Calculated properties

When double perovskite Sr₂MgWO₆ (space group I4/m) (-1.2% (001) biaxial strain) is calculated with DFT-PBE (remark: without LO-TO splitting), the highest optical phonon frequency at Γ is 822 1/cm. Measurements on unstrained Sr2MgWO6 (I4/m) find a highest zone-centre phonon of 857 cm⁻¹ (powder, Raman).

We ran DFT-PBE on cubic H1 Lu1 O2 (space group Pa-3) and found that its computed energy gap is 4.89 eV.